| formula | space group | case | functional | remark | result | lab value |
|---|---|---|---|---|---|---|
| tetragonal CuAg2Mo2 | I4mm, #107 | neutral vacant Cu site (Va_Cu), cell size N_atoms = 25 | GGA-PBE | - | mean outward displacement of first-shell atoms from the defect site -0.022 angstrom; largest displacement magnitude among host-lattice atoms 0.074 angstrom | - |
| orthorhombic HgSO4 (mercury(II) sulfate) | Pmn21, #31 | (1 0 0) face, slab thickness = 13.1 Å | LDA | - | theoretical min. direct gap 1.924 eV | - |
| GaP (gallium(III) phosphide) | - | (1 1 0) face, slab thickness = 7.7 Å | HSE06@PBE | - | theoretical min. direct gap 2.519 eV | bulk GaP (sphalerite, F-43m): smallest direct gap 2.9 eV |
| rock salt sodium bromide | Fm-3m, #225 | - | GGA-PBE | - | lattice parameter along the a axis 6.036 angstrom; volumetric mass density 3.107 g/cm³; mean nearest-neighbour distance 3.018 angstrom; smallest interatomic separation 3.018 angstrom | a = 5.96 Å (rock-salt (B1), 298 K), density 3.203 g/cm³ (rock salt, 298 K, X-ray density) |
| monoclinic Ga2In2SSe3 | Cm, #8 | - | PBE0@PBE | - | theoretical VBM–CBM gap 1.86 eV | - |
| rock-salt SnTe | Fm-3m | neutral Te vacancy, 32-atom cell | r²SCAN | - | mean outward displacement of first-shell atoms from the defect site -0.224 angstrom; largest displacement magnitude among host-lattice atoms 0.674 angstrom | - |
| rock salt barium sulphide | Fm-3m, #225 | (1 1 0) face, slab thickness = 13.7 Å | r²SCAN | doubtful: it includes the strain energy of another functional's geometry | surface energy σ 0.74 J/m^2 | - |
| rhombohedral Al4InP3As2 | R3m, #160 | (11-20) face, slab thickness = 4.0 Å | r2SCAN+rVV10 | doubtful: it includes the strain energy of another functional's geometry | surface energy σ 0.80 J/m^2 | - |
| FeNi | - | (001) film, thickness ≈ 9 Å, indexed as {110} in the underlying cubic cell, Cu substituted for the outermost Fe | GGA-PBE | - | total magnetic moment per atom 1.31 μ_B/atom | - |
| β-MgCl2 | P-3m1 | - | rVV10 | - | ΔHf -2.10 eV/atom | MgCl2 (R-3m): formation enthalpy -641.7 kJ/mol (298 K, reviewed thermochemical data) |
| hexagonal molybdenum monophosphide | - | (11-20) face, slab thickness = 4.8 Å | LDA | - | work function φ 4.95 eV | - |
| tetragonal Si3C2Ge | I-4m2, #119 | (1 0 0) face, slab thickness = 9.8 Å | GGA-PBE | - | mean nearest-neighbour distance 1.966 angstrom; z_max − z_min of the slab's atomic positions 9.601 angstrom; smallest interatomic separation 1.817 angstrom | - |
| orthorhombic Sn2NiAg5 | Pmm2, #25 | - | PET-OMat-S (machine-learned potential) | - | ΔHf 0.02 eV/atom | - |
| monoclinic Ti3CN2 | C2/m, #12 | Hf at the Ti position (Hf_Ti) (site 1 of 2), 1 out of 15 | r²SCAN | doubtful: it includes the strain energy of another functional's geometry | substitutional energy 0.25 eV | - |
| monoclinic Zr3HfSe2S6 | C2, #5 | - | GGA-PBEsol | - | theoretical VBM–CBM gap 0.15 eV | - |
| rock salt indium(II) telluride | - | - | GGA-PBEsol | - | lattice parameter along the a axis 6.148 angstrom; volumetric mass density 6.930 g/cm³; mean nearest-neighbour distance 3.074 angstrom; smallest interatomic separation 3.074 angstrom | a = 6.18 Å (cubic rocksalt, 300 K, powder X-ray diffraction); InTe (I4/mcm): density 6.29 g/cm³ (298 K) |
| CsInI2 | P-3m1 | (10-10) surface, 17.9 Å film | GGA-PBE | - | ionisation energy 5.16 eV | - |
| cubic Mn3Si (trimanganese silicide) | Fm-3m, #225 | neutral vacant Mn site (Va_Mn) (next to 8 Mn), cell size N_atoms = 32 | GGA-PBE | doubtful: the cells may be in different spin or electronic states, so their differences needn't come from the stated change | DOS within ~0.4 eV of EF 0.823 states/eV per atom; spin polarization near EF 11.77 %; total spin moment per cell 25.56 μ_B; maximum spin magnetic moment on a single atom 2.239 μ_B | - |
| orthorhombic GeSi3 | Pmc21, #26 | Sb at the Ge position (Sb_Ge), 1 out of 8 | r²SCAN | - | substitutional energy 1.16 eV | - |
| orthorhombic NiCoFe | Imm2, #44 | (0 1 0) face, slab thickness = 8.8 Å | GGA-PBEsol | - | surface energy σ 2.76 J/m^2 | - |
| tetragonal Sr4As2O | I4/mmm, #139 | - | GGA-PBEsol | - | lattice parameter along the a axis 4.817 angstrom; cell length c 16.20 angstrom; volumetric mass density 4.560 g/cm³; mean nearest-neighbour distance 2.718 angstrom; smallest interatomic separation 2.409 angstrom | a = 4.831 Å |
| monoclinic YNbO4 (yttrium orthoniobate) | P21, #4 | (1 0 0) face, slab thickness = 15.3 Å | r²SCAN | - | electron affinity χ 3.93 eV | - |
| SrSi2 | I41/amd | (110) surface, 6.1 Å film | LDA | - | work function φ 3.56 eV | - |
| trigonal TiSiC2 | P3m1, #156 | (11-20) face, slab thickness = 4.8 Å | PET-OMAD-S+D3(BJ) (machine-learned potential) | - | surface energy σ 2.64 J/m^2 | - |
| CdTe (cadmium(II) telluride) | - | (1 1 0) face, slab thickness = 9.2 Å | PET-OMat-S (machine-learned potential) | - | surface energy σ 0.19 J/m^2 | - |
| α-quartz SiO2 | P3121 | (0001) surface, 7.3 Å film | HSE06@PBE | - | theoretical min. direct gap 5.556 eV | bulk SiO2 (P42/mnm): optical gap 8.75 eV (single crystal, 290 K, optical absorption threshold) |
| tetragonal MgNaAs | P4/nmm, #129 | - | rev-vdW-DF2 | - | theoretical min. direct gap 1.036 eV | - |
| tetragonal molybdenum(IV) oxide | - | (1 0 0) face, slab thickness = 9.3 Å | GGA-PBE | - | work function φ 4.71 eV | MoO2 (P21/c): work function 5.9 eV (photoemission spectroscopy) |
| galena (lead sulphide) | Fm-3m, #225 | (0 0 1) face, slab thickness = 11.9 Å | r²SCAN | - | mean nearest-neighbour distance 2.705 angstrom; z_max − z_min of the slab's atomic positions 8.976 angstrom; smallest interatomic separation 2.701 angstrom | - |
| Sc2InAl2N5 | Cm | - | PET-OMAD-S+D3(BJ) (machine-learned potential) | - | Voigt–Reuss–Hill shear modulus 144.1 GPa; Hill-averaged Young's modulus 349.4 GPa; ν_VRH 0.212; longitudinal wave velocity of the polycrystalline aggregate 8.550 km/s; transverse acoustic velocity vT in polycrystalline form 5.166 km/s; Debye temperature derived from elastic moduli 786.3 K | - |
| HfTiO4 | C2/m | (100) surface, 12.1 Å film | r²SCAN | - | ionisation energy 7.74 eV | - |
| Al2GaAs3 | - | (010) film, thickness ≈ 12 Å, indexed as {110} in the underlying cubic cell, Sb substituted for the outermost As | HSE06@PBE | - | electron affinity χ 3.76 eV | - |